Simulation summary

1. monoclinic AsP (P2/m, no. 10), isolated sheet, 3-layer stack: PBEsol+D3(BJ) theoretical band gap 0.0 eV; vs experiment: bulk AsP (alloy, Cmce): band gap = 0.23 eV (FTIR absorption)